RbSr2GdSn12O16 (P1) / r2SCAN meta-GGA / bulk modulus: 33 GPa
Lu3Y4Pd4(1 0 7) (I4/mmm, no. 139) / r2SCAN meta-GGA / surface energy: 1.24 J/m2
Zn2SiO4-V (Imma) / a hybrid's calculation of manganese's light (HSE06 ΔSCF on r²SCAN+U's structure, scaled to measurement) / energy of Mn²⁺'s emission: 1.71 eV
Cu5In2Al3O10 (C2/m, no. 12) / HSE06 hybrid DFT / theoretical least direct gap: 2.69 eV / theoretical band gap with spin-orbit coupling: 2.66 eV
Mg9Sb2Te6(1 1 2) (P-42m, no. 111) / r²SCAN+rVV10 / surface energy: 0.48 J/m2
Rb2CuZn2Ga2AlS8 (Cc, no. 9) / r2SCAN meta-GGA / density: 3.60 g/cm³ / energy above competing phases: 1 meV/atom / cohesive energy: 3.69 eV/atom
V2Hg2C (P-3m1, no. 164) / r2SCAN meta-GGA / magnetic moment: 0.00 μB/atom
Zr2Sn3Te2 (Cmcm) / r²SCAN+rVV10 / magnetic moment: 0.00 μB/atom
ottemannite Sn2S3 (Pnma) / r²SCAN+rVV10 / formation energy: -0.52 eV/atom [experiment: formation enthalpy = -254.5 kJ/mol (powder, 298 K, Knudsen effusion mass loss)]
VRe2 (I4/mmm, no. 139) / r2SCAN meta-GGA / magnetic moment: 0.00 μB/atom
NbFe2 (Fd-3m), (211) surface / r2SCAN meta-GGA / work function: 4.12 eV
BeCoRhO4 (P4122) / r2SCAN meta-GGA / bulk modulus: 230 GPa
Zr7NbNi8BAs7 (Pm, no. 6) / DFT (PBEsol) / magnetic moment: 0.00 μB/atom
Cu4Si4As4SeS3 (Pm), interstitial H / r²SCAN, against HSE06's band edges / defect's donor level, below the conduction-band bottom: 0.79 eV / defect's acceptor level, above the valence-band top: 0.41 eV / defect's deepest level, from the nearer band edge: 0.41 eV / formation energy of interstitial H⁺ at the valence-band top: 1.39 eV
Sc6Ge7Br (Pmmn, no. 59) / r²SCAN+rVV10 / volume: 19.9 Å³/atom
W2SiSe6 (Aem2, no. 39), H_i center / r²SCAN+rVV10, against HSE06's band edges / defect's donor level, below the conduction-band bottom: 0.95 eV / defect's acceptor level, above the valence-band top: 1.06 eV / defect's deepest level, from the nearer band edge: 0.95 eV / formation energy of interstitial H⁺ at the valence-band top: 0.66 eV